Ba3SrSi8 (space group Cmmm), +0.8% biaxial strain in the (001) plane | DFT-PBEsol | unit cell dimension a 8.395 Å | b-axis lattice constant 9.892 Å | cell parameter along the c axis 6.983 Å | theoretical density 4.148 g/cm^3 | mean NN distance 2.706 Å | smallest first-neighbour distance of strontium 3.347 Å
FeNi$_2$ (space group Cmmm, no. 65), (100)-plane biaxial strain: +1.5% | DFT-PBE | unit cell dimension a 3.470 Å | b-axis lattice constant 10.83 Å | cell parameter along the c axis 3.611 Å | theoretical density 8.480 g/cm^3 | mean NN distance 2.494 Å | smallest first-neighbour distance of iron 2.492 Å; vs lab value: unstrained FeNi2 (awaruite, Pm-3m): density = 8.1 g/cm³ (natural mineral, specific gravity, minor Co, S and SiO2)
Fe$_9$Si$_5$Sr (space group P6$_3$/mmc, no. 194) | DFT-PBE | unit cell dimension a 6.814 Å | cell parameter along the c axis 10.36 Å
HfSe$_4$Sn (space group P$\bar{4}$m2, no. 115) | DFT-PBEsol | unit cell dimension a 4.554 Å | cell parameter along the c axis 7.027 Å | theoretical density 6.985 g/cm^3 | mean NN distance 2.647 Å
C$_3$Nb$_2$Ta (space group Immm, no. 71) | DFT-r2SCAN | unit cell dimension a 3.164 Å | b-axis lattice constant 4.478 Å | cell parameter along the c axis 9.499 Å | theoretical density 9.939 g/cm^3 | mean NN distance 2.230 Å | smallest first-neighbour distance of tantalum 2.221 Å
ordered Hf$_{0.625}$Zr$_{0.375}$Si (space group C2, no. 5) | DFT-PBE | unit cell dimension a 8.386 Å | b-axis lattice constant 9.883 Å | cell parameter along the c axis 7.465 Å | theoretical density 8.336 g/cm^3 | mean NN distance 2.579 Å | lattice angle β of the conventional cell 116.4 deg
SrAl2PbO6 (space group P4/mmm) | DFT-r2SCAN | unit cell dimension a 3.788 Å | cell parameter along the c axis 7.479 Å | theoretical density 6.882 g/cm^3 | mean NN distance 2.034 Å
Bi$_2$Ge$_2$Te$_5$ (space group R3m, no. 160), (0001)-plane biaxial strain: +1% | rev-vdW-DF2 | unit cell dimension a 4.330 Å | cell parameter along the c axis 53.52 Å | theoretical density 6.884 g/cm^3 | mean NN distance 3.000 Å | smallest first-neighbour distance of germanium 2.862 Å | first-shell Ge bond distance (max.) 2.870 Å; vs lab value: unstrained Bi2Ge2Te5 (trigonal, P-3m1): density = 7.28 g/cm³ (87 K, from X-ray cell)
ZnSnO$_3$ (zinc metastannate) (space group R3c, no. 161), (0001)-plane biaxial strain: -1.2% | DFT-PBE | unit cell dimension a 5.286 Å | cell parameter along the c axis 14.38 Å | theoretical density 6.644 g/cm^3 | mean NN distance 2.022 Å | smallest first-neighbour distance of oxygen 2.012 Å | first-shell O bond distance (max.) 2.338 Å; vs lab value: unstrained ZnSnO3 (R3c): a = 5.262, c = 14.003 Å (powder)
ordered W$_{0.5}$Mo$_{0.5}$N (space group P$\bar{3}$m1, no. 164), (0001)-plane biaxial strain: +2% | DFT-PBE | unit cell dimension a 2.915 Å | cell parameter along the c axis 5.681 Å | theoretical density 12.23 g/cm^3 | mean NN distance 2.198 Å | smallest first-neighbour distance of molybdenum 2.210 Å | first-shell Mo bond distance (max.) 2.210 Å
cubic PTO (space group Pm$\bar{3}$m, no. 221) | DFT-PBEsol | unit cell dimension a 3.918 Å | theoretical density 8.367 g/cm^3 | mean NN distance 2.121 Å | smallest first-neighbour distance of lead 2.771 Å | first-shell Pb bond distance (max.) 2.771 Å; vs lab value: a = 3.964 Å (cubic perovskite, cubic phase); PbTiO3 (P4mm): density = 7.9 g/cm³ (single crystal)
delafossite CoO$_2$Pd (space group R$\bar{3}$m, no. 166), P = 3 GPa | DFT-PBE | unit cell dimension a 2.844 Å | cell parameter along the c axis 17.79 Å | theoretical density 7.893 g/cm^3 | mean NN distance 1.928 Å | smallest first-neighbour distance of oxygen 1.903 Å | first-shell O bond distance (max.) 2.001 Å; vs lab value: CoO2Pd (3R delafossite, R-3m) at ambient pressure: a = 2.83, c = 17.73 Å (300 K)
B$_6$GdNi$_{12}$ (space group R$\bar{3}$m, no. 166) | PBE+U | unit cell dimension a 9.489 Å | cell parameter along the c axis 7.380 Å
WMo (space group Imma), started as Imma | DFT-PBEsol | unit cell dimension a 3.140 Å | b-axis lattice constant 4.445 Å | cell parameter along the c axis 8.892 Å | theoretical density 14.98 g/cm^3 | mean NN distance 2.720 Å | minimum distance from W to any other atom 2.720 Å
Co$_3$MoNb$_3$Ru$_5$ (space group Pmm2, no. 25), ε_[001] = +1%, uniaxial | DFT-PBE | unit cell dimension a 3.744 Å | b-axis lattice constant 3.820 Å | cell parameter along the c axis 11.85 Å | theoretical density 10.35 g/cm^3 | mean NN distance 2.643 Å | smallest first-neighbour distance of niobium 2.580 Å
Cd2Zn2S3Se (space group Pm) | DFT-PBE | unit cell dimension a 6.729 Å | b-axis lattice constant 4.050 Å | cell parameter along the c axis 7.016 Å | theoretical density 4.609 g/cm^3 | mean NN distance 2.444 Å | lattice angle β of the conventional cell 90.03 deg